DFT results

CsNaK4I6 in C2/m was studied in rev-vdW-DF2, where its direction-averaged hole mass m_h (harmonic mean) equals 1.070 m₀. YSc₃In₂N₆ in P3m1 was studied in HSE06, where its calculated direct gap E_g,dir equals 2.029 eV. ordered AlP₀.₂₅As₀.₅Sb₀.₂₅ in Pmm2 was studied in PBEsol, where its calculated VBM–CBM gap equals 0.61 eV. ordered Cs₀.₅K₀.₅H₂N in Pm was studied in RPA@r²SCAN (remark: doubtful: it includes the strain energy of another functional's geometry), where its formation enthalpy equals -0.33 eV atom⁻¹. RbNa₂P in Pmmn was studied in PET-OMAD-S (machine-learned potential), where its VRH shear modulus G equals 9.06 GPa, its E_VRH equals 22.83 GPa, its ν_VRH equals 0.261, its longitudinal sound velocity v_l (polycrystalline) equals 3.492 km/s, its transverse wave speed c_T in a polycrystalline solid equals 1.987 km/s and its Debye temperature from elastic constants equals 213.1 K. TiZnAl in P-6m2 was studied in r²SCAN, where its resistivity–mean free path product in the basal plane equals 42.80 10⁻¹⁶ Ω m² and its c-axis resistivity–mean free path product equals 8.762 10⁻¹⁶ Ω m². Within evGW0@r²SCAN, Li₃Zr₃Pd₂PtGa₃ in Imm2 is found to have a calculated VBM–CBM gap of 1.37 eV. PbAs₂Te₄ in R3̄m was studied in r²SCAN+rVV10, where its D_calc equals 6.926 g/cc, its mean nearest-neighbor separation equals 2.940 Å, its a-axis lattice constant equals 4.183 Å, its c-axis lattice parameter equals 41.18 Å and its average Pb-site bond length (6 nearest neighbors) equals 3.187 Å. Within r²SCAN-L, SrPd₂P₄ in I4/mmm is found to have a mean density of states in a window of roughly ±0.2 eV centred on E_F of 0.138 states/eV per atom. Within r²SCAN, Sn₂Bi₂Te₅ in Cm is found to have an average Bi-site bond length (6 nearest neighbors) of 3.167 Å. Within HSE06, InGa2PAs2 in P3m1 is found to have a calculated direct gap E_g,dir of 0.844 eV. AlB2-type TaB₂ in P6/mmm (-3% strain applied along the [112̄0] axis) was studied in PET-MAD-S 1.6 (machine-learned potential), where its mean atomic volume equals 9.0 Å3/atom. When unstrained TaB2 (P6/mmm) is measured, the volume is 8.98 Å³/atom (diffraction). Within LDA, Cu₂Zn₃O₅ in R3m (at the lattice parameters of Cd₂Zn₃O₅) is found to have a mean density of states in a window of roughly ±0.2 eV centred on E_F of 0.655 states/eV per atom. Within HSE06, Rb₂KInBr₄ in P2/m is found to have an average distance d_avg from Br to the 6 nearest atoms of 3.417 Å. InGeSbI₆ in P312 was studied in r²SCAN, where its direction-averaged hole mass m_h (harmonic mean) equals 0.292 m₀. Within r²SCAN, ZrPdPt₇ in Fmm2 is found to have a mean density of states in a window of roughly ±0.4 eV centred on E_F of 0.804 states/eV per atom, a maximum zone-centre phonon frequency ω_max of the modelled cell of 205.7 cm⁻¹ and a ΔE_mix vs. I4/mmm ZrPt₈ and I4/mmm ZrPd₈ of -10.71 meV per atom.